formula; symmetry; case; method; remark; result; lab value
tin indium selenide (SnIn2Se4); R-3m, no. 166; 40% unlike-species pairs, R-3m ordering; r2SCAN+rVV10; -; "lattice constant a 4.033 Å; lattice constant c 38.74 Å; density 6.063 g/cm³; mean distance to the nearest neighbour 2.785 Å"; -
lithium hexafluorohafnate; P-31m, no. 162; at 9 gigapascals; rev-vdW-DF2; -; volume 9.9 Å³/atom; Li2HfF6 (P-31m) at ambient pressure: volume 11.06 Å³/atom (293 K, diffraction)
CuInGaTe4; P222; -; SevenNet-0 (machine-learned potential); doubtful: it relaxed to a cell whose proportions differ from the given one's by over 8%; volume 32.2 Å³/atom; -
Cr2B; I4/mcm; -1% biaxial strain in the (001) plane; WC; -; density of states within about 0.2 eV of the Fermi level 0.847 states/eV per atom; -